{"formula": "ordered Nb0.5Ta0.5S1.25Se0.75", "sg": "#156", "case": "at 3 GPa", "xc": "LDA", "N(E) within ~0.4 eV of EF [states/eV per atom]": 0.501}
{"formula": "Ir2MnTa", "sg": "#47", "case": "+0.75% biaxial strain in the (001) plane", "xc": "r2SCAN", "remark": "not the ground state", "N(E) within ~0.4 eV of EF [states/eV per atom]": 0.595, "spin polarization around the Fermi energy [%]": 0.47, "highest spin magnetic moment among all atomic sites [μ_B]": 3.174}
{"formula": "Mn2P", "sg": "#140", "xc": "SCAN+rVV10", "N(E) within ~0.4 eV of EF [states/eV per atom]": 1.024}
{"formula": "Al3B3N4As2", "sg": "Amm2", "xc": "r2SCAN+D3(BJ)", "N(E) within ~0.4 eV of EF [states/eV per atom]": 0.128}
{"formula": "Hf2Te", "sg": "#12", "case": "+3% biaxial strain in the (001) plane", "xc": "HSEsol", "N(E) within ~0.4 eV of EF [states/eV per atom]": 0.492}
{"formula": "Cu11Ru", "sg": "#12", "xc": "PBEsol", "N(E) within ~0.4 eV of EF [states/eV per atom]": 0.477, "polycrystalline shear modulus in the Voigt-Reuss-Hill approximation [GPa]": 58.92, "polycrystalline Young's modulus (Hill) [GPa]": 159.3, "Poisson's ratio (Hill)": 0.352, "longitudinal acoustic velocity (polycrystalline average) [km s⁻¹]": 5.184, "speed of sound (shear waves, polycrystal) [km s⁻¹]": 2.479}
{"formula": "cubic P2Si", "xc": "TM", "N(E) within ~0.4 eV of EF [states/eV per atom]": 0.116}
{"formula": "CoPd5", "sg": "#189", "case": "spins parallel", "xc": "r2SCAN", "N(E) within ~0.4 eV of EF [states/eV per atom]": 1.046, "spin polarization around the Fermi energy [%]": -62.78, "highest spin magnetic moment among all atomic sites [μ_B]": 2.438}
{"formula": "Pt3AuBi8", "sg": "R-3", "case": "on the lattice of Pt3AuSb8", "xc": "PBEsol", "N(E) within ~0.4 eV of EF [states/eV per atom]": 0.322}
{"formula": "AuBi3CoCu", "sg": "#164", "case": "-2.4% biaxial strain in the (11-20) plane", "xc": "PBEsol", "N(E) within ~0.4 eV of EF [states/eV per atom]": 0.649, "strain-induced change in total energy [meV/atom]": 9.443, "⟨σ∥⟩ (tension positive) [GPa]": -3.054}
{"formula": "S2Sc3Te", "sg": "#164", "case": "at 3 GPa", "xc": "LDA", "N(E) within ~0.4 eV of EF [states/eV per atom]": 0.578}
{"formula": "Ni9Sb2Zn", "sg": "#123", "xc": "r2SCAN+rVV10", "N(E) within ~0.4 eV of EF [states/eV per atom]": 0.583, "spin polarization around the Fermi energy [%]": -18.81, "highest spin magnetic moment among all atomic sites [μ_B]": 0.530}
{"formula": "C12H16Cl2AuN4O2", "sg": "#2", "xc": "GAM", "remark": "doubtful: the average over energy may be far from the value at the Fermi level itself, and can even change the other way", "N(E) within ~0.4 eV of EF [states/eV per atom]": 0.074}
{"formula": "ClCoO3Sr2", "sg": "#129", "case": "spins ferromagnetic", "experiment": "ClCoO3Sr2 (P4/nmm): ordered moment = 2.82 μB (for Co, 3 K, neutron powder diffraction)", "xc": "r2SCAN+rVV10", "remark": "doubtful: the run may have ended in a false, metastable or unconverged electronic or spin state", "N(E) within ~0.4 eV of EF [states/eV per atom]": 0.444, "spin polarization around the Fermi energy [%]": -70.40, "highest spin magnetic moment among all atomic sites [μ_B]": 2.515}
{"formula": "HfTi2Zn2Al2", "sg": "P2/m", "xc": "HSE06", "N(E) within ~0.4 eV of EF [states/eV per atom]": 0.521}
{"formula": "ordered Hf0.5Zr0.5Ta2MoC3", "sg": "#6", "case": "+1.5% biaxial strain in the (010) plane, other dimensions held", "xc": "r2SCAN", "N(E) within ~0.4 eV of EF [states/eV per atom]": 0.272, "strain-induced change in total energy [meV/atom]": 11.46, "⟨σ∥⟩ (tension positive) [GPa]": 9.475}
{"formula": "Nb2TaW5", "sg": "#38", "xc": "WC", "N(E) within ~0.4 eV of EF [states/eV per atom]": 0.529}
{"formula": "NiPt2Zn", "sg": "#139", "case": "no spin", "xc": "HSE06", "N(E) within ~0.4 eV of EF [states/eV per atom]": 0.821}
{"formula": "AsGa3N5Sb3", "sg": "#156", "xc": "PBEsol", "N(E) within ~0.4 eV of EF [states/eV per atom]": 0.238}
{"formula": "Ge7Si2Sn3", "sg": "#8", "case": "+1% biaxial strain in the (010) plane", "xc": "PBEsol", "N(E) within ~0.4 eV of EF [states/eV per atom]": 0.162, "strain-induced change in total energy [meV/atom]": 1.816, "⟨σ∥⟩ (tension positive) [GPa]": 1.140}
{"formula": "Co6Si4Ta", "sg": "#187", "xc": "r2SCAN", "N(E) within ~0.4 eV of EF [states/eV per atom]": 0.718}
{"formula": "BaFeLaO6Ru", "sg": "#82", "xc": "mBEEF", "N(E) within ~0.4 eV of EF [states/eV per atom]": 0.234, "spin polarization around the Fermi energy [%]": -99.13, "highest spin magnetic moment among all atomic sites [μ_B]": 3.960}
{"formula": "Te4Ti3", "sg": "#176", "xc": "r2SCAN+SOC", "N(E) within ~0.4 eV of EF [states/eV per atom]": 0.707}
{"formula": "Al4As3Ga2N3", "sg": "#8", "case": "+2% uniaxial strain along [010]", "xc": "LAK", "N(E) within ~0.4 eV of EF [states/eV per atom]": 0.053}